Formula & Symmetry & Case & lab value & Functional & Result \\
\hline
Ca2Ga2O5 & Ima2 & (110) surface & - & r²SCAN & surface formation energy 1.38 J m-2 \\
NaCrF6 & Pnma & (111) surface & - & r2SCAN+U+rVV10 & surface formation energy 0.27 J m-2 \\
monoclinic HfO2 & P21/c & - & volume 11.53 Å³/atom (diffraction) & HSE06 & V/N 11.6 A^3/atom \\
monoclinic Fe$_3$CrV$_4$O$_{16}$ & #5 & - & - & r2SCAN+U & ΔV/V$_0$ on Li insertion 5.2 %; V$_{avg}$ for Li intercalation 2.62 V; ΔE vs. competing phases (Li-filled host) 62 meV per atom; inserted Li per f.u. 2; average binding energy E$_b$ of Li inserted into the lattice voids 2.62 eV \\
orthorhombic MnCoPtSn & #59 & - & - & r²SCAN & max. atomic moment 3.89 μ_B; saturation magnetization 1.06 T; spin polarization ratio at the Fermi energy (absolute value) 41 %; ferromagnetic stabilization energy relative to the lowest competing magnetic order 23 meV per magnetic atom \\
rhombohedral Hf$_2$BN & #166 & - & - & r²SCAN & density 12.81 g cm⁻³; energy relative to the most stable decomposition products 23 meV per atom; atomization energy per atom 7.31 eV per atom; DOS at E$_F$ 0.27 per eV per atom \\
orthorhombic Mg$_2$ZnO$_3$ & #71 & - & - & a hybrid's calculation of manganese's light (HSE06 ΔSCF on r2SCAN+U's structure, scaled to measurement) & photon energy of Mn(II) emission 1.66 eV \\
rhombohedral AlZr$_4$S$_8$ & #166 & - & - & r²SCAN & V/N 21.0 A^3/atom \\
eta-phase (Nb$_3$Ni$_2$Si) & - & (2 1 0) surface, spin-unpolarized & - & PBEsol & surface formation energy 2.78 J m-2 \\
rhombohedral CrTiN$_2$ & #166 & - & - & r²SCAN & max. atomic moment 2.23 μ_B; saturation magnetization 0.65 T; spin polarization ratio at the Fermi energy (absolute value) 81 %; ferromagnetic stabilization energy relative to the lowest competing magnetic order 132 meV per magnetic atom \\
Ag3CdAl2 & P3m1 & (0001) surface & - & r²SCAN & surface formation energy 0.66 J m-2 \\
Sb2Te3 & C2/m & - & Sb2Te3 (R-3m): volume 31.97 Å³/atom (302 K, diffraction) & rev-vdW-DF2 & V/N 33.0 A^3/atom \\
Cd4Te2SeS & R3m & - & - & HSE06 & computed band gap 0.97 eV \\
tetragonal KGaSe$_2$ & #140 & - & - & the study of doping limits (r2SCAN, against HSE06's band edges) & VBM-referenced Fermi energy at the hole-doping limit -0.48 eV; n-type dopability limit below the conduction-band minimum (CBM) 1.07 eV \\
Ba3AgN & Pm-3m & - & - & PBEsol & net magnetization 0.00 Bohr magnetons per atom \\
orthorhombic PtGe$_3$O$_8$ & #34 & - & - & r²SCAN & density 7.83 g cm⁻³; atomization energy per atom 4.81 eV per atom \\